{"formula": "CoP3", "sg": "Im-3", "xc": "GGA-PBEsol", "a [Å]": 7.639, "measured": "a = 7.707 Å (skutterudite, 298 K)"}
{"formula": "D019 Ir3W", "case": "rhenium atom occupying a tungsten lattice site (Re_W), 1 in 6", "xc": "r²SCAN", "a [Å]": 5.514, "length of lattice vector c [Å]": 4.402, "average distance from the dopant site to its 12 nearest neighbors [Å]": 2.731, "volume change per atom [%]": -0.231}
{"formula": "Cu2InGaO4", "sg": "P-3m1", "case": "Hg substituting for In, 1 in 4", "xc": "GGA-PBEsol", "a [Å]": 3.136, "length of lattice vector c [Å]": 11.59, "average distance from the dopant site to its 6 nearest neighbors [Å]": 2.277, "volume change per atom [%]": 1.134}
{"formula": "cryolite-type ScNa3Cl6", "xc": "GGA-PBE", "a [Å]": 6.785, "cell parameter along the b axis [Å]": 7.206, "length of lattice vector c [Å]": 12.13, "mass density [g/cc]": 2.203, "average distance from each atom to its closest neighbor [Å]": 2.599, "conventional unit-cell parameter β [°]": 123.9}
{"formula": "ordered Hf0.5Ti0.5O2", "sg": "P-42_1m, tetragonal", "case": "vanadium atom occupying a titanium lattice site, 1 in 4", "xc": "DFT-LDA", "a [Å]": 4.657, "length of lattice vector c [Å]": 6.090, "average distance from the dopant site to its 6 nearest neighbors [Å]": 1.923, "volume change per atom [%]": -0.718}
{"formula": "Sn4S5TeSe2", "sg": "Cm", "case": "As substituting for S (site 4 of 4), 1 in 10", "xc": "r²SCAN", "a [Å]": 13.10, "cell parameter along the b axis [Å]": 7.736, "length of lattice vector c [Å]": 7.445, "average distance from the dopant site to its 3 nearest neighbors [Å]": 2.732, "volume change per atom [%]": 0.637}
{"formula": "FeB-type TiSi", "sg": "Pnma", "xc": "GGA-PBE", "a [Å]": 6.532, "cell parameter along the b axis [Å]": 3.650, "length of lattice vector c [Å]": 5.008, "mass density [g/cc]": 4.226, "average distance from each atom to its closest neighbor [Å]": 2.488, "separation of the closest pair of atoms [Å]": 2.407, "measured": "a = 6.55, b = 3.64, c = 4.99 Å (published cell of synthetic TiSi, on the paper's own axes), density 4.21 g/cm³ (X-ray)"}
{"formula": "Ta3Nb2C5", "sg": "C2/m", "xc": "GGA-PBEsol", "a [Å]": 10.43, "cell parameter along the b axis [Å]": 3.141, "length of lattice vector c [Å]": 7.702}
{"formula": "alpha-LiFeO2-type lithium indium oxide", "case": "mercury atom occupying an indium lattice site (Hg_In), 1 in 8", "xc": "GGA-PBE", "a [Å]": 4.350, "length of lattice vector c [Å]": 9.893, "average distance from the dopant site to its 6 nearest neighbors [Å]": 2.354, "volume change per atom [%]": 2.771}
{"formula": "CuNi3I8", "sg": "C2/m", "xc": "PBE+D3(BJ)", "a [Å]": 12.91, "cell parameter along the b axis [Å]": 3.869, "length of lattice vector c [Å]": 13.55, "mass density [g/cc]": 6.228, "average distance from each atom to its closest neighbor [Å]": 2.699, "conventional unit-cell parameter β [°]": 98.70}
{"formula": "cubic Sn3Y", "xc": "r²SCAN", "a [Å]": 4.697, "measured": "a = 4.667 Å (experimental value quoted from Kawashima et al.)"}
{"formula": "AuScGe", "sg": "P6_3mc, hexagonal", "case": "indium atom occupying a gold lattice site (In_Au), 1 in 12", "xc": "GGA-PBE", "a [Å]": 4.401, "length of lattice vector c [Å]": 6.862, "average distance from the dopant site to its 7 nearest neighbors [Å]": 2.872, "volume change per atom [%]": 0.853}
{"formula": "Ta5ZrC6", "sg": "C2/m, monoclinic", "xc": "GGA-PBE", "a [Å]": 10.08, "cell parameter along the b axis [Å]": 4.513, "length of lattice vector c [Å]": 6.380, "mass density [g/cc]": 12.88, "average distance from each atom to its closest neighbor [Å]": 2.238, "conventional unit-cell parameter β [°]": 108.4}
{"formula": "ZnSiCS", "sg": "R3m", "xc": "PBE+D3(BJ)", "a [Å]": 3.474, "length of lattice vector c [Å]": 17.72, "mass density [g/cc]": 3.698, "average distance from each atom to its closest neighbor [Å]": 1.954, "average interlayer spacing [Å]": 5.908}
{"formula": "CdZnTe2", "sg": "I-42d", "xc": "GGA-PBEsol", "a [Å]": 6.276, "length of lattice vector c [Å]": 12.45, "mass density [g/cc]": 5.866, "average distance from each atom to its closest neighbor [Å]": 2.670, "separation of the closest pair of atoms [Å]": 2.628}
{"formula": "TiSiO4", "sg": "P21", "xc": "GGA-PBEsol", "a [Å]": 5.588, "cell parameter along the b axis [Å]": 9.111, "length of lattice vector c [Å]": 5.589, "conventional unit-cell parameter β [°]": 120.0}
{"formula": "GeSb2Te4 (GST124)", "case": "atomically thin sheet", "xc": "GGA-PBE", "a [Å]": 4.267, "height difference Δz between the highest and lowest atoms [Å]": 11.15}
{"formula": "Bi3SbTe6", "case": "atomically thin sheet", "xc": "r²SCAN", "a [Å]": 4.373, "cell parameter along the b axis [Å]": 7.581, "height difference Δz between the highest and lowest atoms [Å]": 7.527}
{"formula": "PdPtGeSi", "sg": "P2_1/m, monoclinic", "xc": "GGA-PBE", "a [Å]": 5.744, "cell parameter along the b axis [Å]": 3.613, "length of lattice vector c [Å]": 6.173, "conventional unit-cell parameter β [°]": 90.35}
{"formula": "ordered Cs0.5Rb0.5SbO3", "sg": "Fm-3m, cubic", "case": "strontium atom occupying a rubidium lattice site (Sr_Rb), 1 in 4", "xc": "r²SCAN", "a [Å]": 8.179, "average distance from the dopant site to its 12 nearest neighbors [Å]": 2.788, "volume change per atom [%]": 0.582}
{"formula": "Heusler SnAg2Li", "case": "cadmium atom occupying a silver lattice site (Cd_Ag), 1 in 16", "xc": "GGA-PBE", "a [Å]": 6.707, "average distance from the dopant site to its 8 nearest neighbors [Å]": 2.965, "volume change per atom [%]": 1.010}
{"formula": "Sn (tin)", "sg": "P6_3/mmc, hexagonal", "case": "substitutional antimony (Sb_Sn) (site 1 of 2), 3.12% Sb", "xc": "GGA-PBEsol", "a [Å]": 4.631, "length of lattice vector c [Å]": 15.12, "average distance from the dopant site to its 4 nearest neighbors [Å]": 2.893, "volume change per atom [%]": 0.638}
{"formula": "Ta2Nb4C3", "sg": "C2/m, monoclinic", "xc": "GGA-PBE", "a [Å]": 16.28, "cell parameter along the b axis [Å]": 3.133, "length of lattice vector c [Å]": 4.979, "mass density [g/cc]": 10.06, "average distance from each atom to its closest neighbor [Å]": 2.195, "conventional unit-cell parameter β [°]": 90.08}
{"formula": "ordered Sn0.5Ge0.5Se2", "sg": "P2/m, monoclinic", "xc": "PBE+D3(BJ)", "a [Å]": 5.915, "cell parameter along the b axis [Å]": 3.723, "length of lattice vector c [Å]": 6.467, "mass density [g/cc]": 5.915, "average distance from each atom to its closest neighbor [Å]": 2.620, "conventional unit-cell parameter β [°]": 90.04}